With DFT (PBEsol), we obtain for HfZr2TaO8 [C222] a mass per unit volume of 6.720 g/cm3, a mean nearest-neighbour (NN) spacing of 2.036 Å, an a-axis lattice constant of 5.662 Å, a b-axis length of 10.34 Å, a length of lattice vector c of 5.654 Å and a ⟨d_NN⟩ (Ta site, 6-fold coordination) of 2.019 Å.
Calculations on CdSn₂ZnO₄ [#44] (at 6 GPa) with r2SCAN+D3(BJ) yield a hole eff. mass (directional harmonic avg.) of 0.356 m0.
With DFT (PBE), we obtain for TiMoN₂ [#156] a heat of formation of -0.96 eV per atom.
With DFT (PBEsol), we obtain for L12 Pd₃Fe [#221] a total magnetic moment per atom of 1.09 μB/atom. In the lab, it shows a saturation moment per atom of 1.09 μB (experimental moment per formula unit).
With PET-MAD-S 1.6 (machine-learned potential), we obtain for MgZn₃O₄ [#156] (-1% biaxial strain in the (0001) plane) a volume of 11.7 Å3/atom.
Calculations on ScGaN₂ [#187] (on the lattice of ScAlN2) with DFT (PBEsol) yield a calculated band gap of 0.68 eV.
With DFT (PBE), we obtain for BaAl₄ [#139] (-3% biaxial strain in the (100) plane) an electronic density of states near the Fermi level (within about 0.2 eV) of 0.278 states/eV per atom, an E_strained − E_unstrained of 15.66 meV per atom and an average in-plane normal stress (+ tensile, − compressive) of -3.671 GPa.
Calculations on In₅P₃As₂ [#160] with DFT (PBE) (remark: without LO-TO splitting) yield a highest-frequency Γ mode without LO–TO splitting of 309 cm^-1.